{"formula": "TaK3SeTe3", "sg": "R3m", "case": "+1.6% uniaxial strain parallel to [1-100]", "xc": "DD-r2SCANH", "computed bandgap [eV]": 2.75}
{"formula": "IrSn2", "sg": "I4/mcm", "xc": "HSE12", "computed bandgap [eV]": 0.00, "measured": "IrSn2 (Fm-3m): band gap = 0 eV (a metal, no gap)"}
{"formula": "SrAsH", "sg": "R3m", "xc": "B3PW91", "computed bandgap [eV]": 1.81}
{"formula": "LaAg2ZnIn", "sg": "Cmcm", "xc": "HSE06 hybrid DFT", "computed bandgap [eV]": 0.00}
{"formula": "InBiLaS4Cl", "sg": "Cm", "xc": "mBEEF", "computed bandgap [eV]": 2.08}
{"formula": "Ta2MoCO2", "sg": "Pm", "xc": "HISS", "computed bandgap [eV]": 0.00}
{"formula": "ordered Ba0.5Sr0.25Ca0.25", "sg": "P4mm", "xc": "HISS", "computed bandgap [eV]": 0.00}
{"formula": "TiNbC", "sg": "Pmmn", "xc": "SCAN+rVV10", "computed bandgap [eV]": 0.00}
{"formula": "PbGe5Si2", "sg": "P3m1", "xc": "r2SCAN meta-GGA", "computed bandgap [eV]": 0.00}
{"formula": "HfTa2W3", "sg": "P-3m1", "case": "on the lattice of TiTa2W3", "xc": "HSE06 hybrid DFT", "computed bandgap [eV]": 0.00}
{"formula": "InHHfF6", "sg": "P1", "xc": "HSE06 hybrid DFT", "computed bandgap [eV]": 5.31}
{"formula": "rock-salt TaC", "sg": "Fm-3m", "case": "+3% uniaxial strain along [110]", "xc": "HSEsol", "computed bandgap [eV]": 0.00}
{"formula": "Al2GaN3", "sg": "Imm2", "case": "+0.75% uniaxial strain parallel to [001]", "xc": "HSE06 hybrid DFT", "computed bandgap [eV]": 4.50, "measured": "Al2GaN3 (alloy, P63mc): band gap = 4.87 eV (film, optical transmittance and reflectance)"}
{"formula": "VS2", "sg": "R-3m", "case": "same cell size and shape as NbS2", "xc": "r2SCAN+rVV10", "computed bandgap [eV]": 0.00}
{"formula": "CsRbLi2Te2", "sg": "P4mm", "case": "on the lattice of CsRbLi2Se2", "xc": "PBE0", "computed bandgap [eV]": 3.60}
{"formula": "ordered Zr0.25Hf0.75C", "sg": "Cmmm", "xc": "HSE06 hybrid DFT", "computed bandgap [eV]": 0.00}
{"formula": "PtCoB2", "sg": "Amm2", "xc": "HSE06 hybrid DFT", "computed bandgap [eV]": 0.00}
{"formula": "Sn2Cu2Ca", "sg": "C2/m", "xc": "HSEsol+SOC", "computed bandgap [eV]": 0.00}
{"formula": "S", "sg": "C2/m", "xc": "r2SCAN+D3(BJ)", "computed bandgap [eV]": 0.96, "measured": "S (Fddd): band gap = 2.65 eV (direct)"}
{"formula": "Sn2Zn2As3Sb", "sg": "C2", "case": "ε_biax = -2.4% in the (001) plane, all other strains zero", "xc": "HSE06 hybrid DFT", "computed bandgap [eV]": 0.65}
{"formula": "NbHfK2O6", "sg": "Fm-3m", "xc": "HSE06 hybrid DFT", "computed bandgap [eV]": 0.00}
{"formula": "TiSiO4", "sg": "Pnc2", "xc": "HSE06 hybrid DFT", "computed bandgap [eV]": 3.95}
{"formula": "Hg6MgSe6Te", "sg": "R3m", "xc": "DFT (PBEsol)", "computed bandgap [eV]": 0.00}
{"formula": "Rh2Ta", "sg": "P2_1/m", "xc": "r2SCAN+D3(BJ)-ATM", "computed bandgap [eV]": 0.00}
{"formula": "AuSrAs", "sg": "P6_3/mmc", "xc": "MS-B86bl", "computed bandgap [eV]": 0.00}
{"formula": "Al3Ni", "sg": "C2/m", "case": "-1% uniaxial strain parallel to [100]", "xc": "HSE06 hybrid DFT", "remark": "doubtful: it relaxed to a cell whose proportions differ from the given one's by over 8%", "computed bandgap [eV]": 0.00, "measured": "unstrained Al3Ni (Pnma): band gap = 0 eV (metallic, no gap)"}
{"formula": "W3NbTa2", "sg": "Cmmm", "xc": "HISS+SOC", "computed bandgap [eV]": 0.00}
{"formula": "Sr2Cu3AgTe4", "sg": "C222", "xc": "optPBE-vdW", "computed bandgap [eV]": 0.55}
{"formula": "Hf3WSe8", "sg": "P-6m2", "case": "same cell size and shape as WHf3S8", "xc": "HSE06 hybrid DFT", "computed bandgap [eV]": 0.00}
{"formula": "NiRhCaSi2", "sg": "I-4m2", "case": "-1.2% uniaxial strain parallel to [110]", "xc": "HSE06 hybrid DFT", "computed bandgap [eV]": 0.00}
{"formula": "AgPtMg6", "sg": "I4/mmm", "xc": "HSE06 hybrid DFT", "computed bandgap [eV]": 0.00}
{"formula": "CoHf2N", "sg": "Cmcm", "case": "-2.4% uniaxial strain parallel to [010]", "xc": "HSE06 hybrid DFT", "computed bandgap [eV]": 0.00}